Computed values

compound & symmetry & system & experimental value & method & remark & result \\
\hline
InTlAs$_{2}$P$_{4}$Se$_{12}$ & P1, #1 & - & - & DFT (PBEsol) & - & formation energy -0.12 eV per atom \\
ZnCu$_{2}$Sr$_{2}$O$_{2}$Se$_{2}$ & I4/mmm, #139 & - & band gap = 2.16 eV (powder, diffuse reflectance) & hybrid DFT (HSE06) & - & theoretical widest DOS gap near the Fermi level E$_{F}$ 1.968 eV; theoretical HOMO-LUMO gap 1.968 eV \\
Al$_{6}$CoGe$_{2}$ (10$\bar{1}$0) & P$\bar{6}$2m, #189 & 17.2 Å thin film & - & DFT (r2SCAN) & - & WF 3.99 eV \\
BaPdNiZn & R3m & - & - & SevenNet-0 (machine-learned potential) & - & lowest q = 0 optical phonon frequency ν$_{opt}$ (minus sign if imaginary) 56.53 cm-1 \\
ZnPdBaSb$_{2}$ (110) & P4/nmm, #129 & 4.8 Å thin film & - & vdW-DF2 & doubtful & density of electronic states g(E) within roughly 0.2 eV on either side of the Fermi level 0.654 states/eV per atom \\
NiTi & P31m & - & NiTi (P21/m): volume = 13.69 Å³/atom (diffraction) & DFT (PBEsol) & - & atomic volume 13.0 A^3/atom \\
Ba2Pt2InSnGe4 & P4mm & - & - & hybrid DFT (HSE06) & - & density of electronic states g(E) within roughly 0.4 eV on either side of the Fermi level 0.293 states/eV per atom \\
Sr2AuBi & P4/mmm & neutral Au vacancy, 32-atom cell & - & DFT (r2SCAN) & - & density of electronic states g(E) within roughly 0.4 eV on either side of the Fermi level 0.299 states/eV per atom \\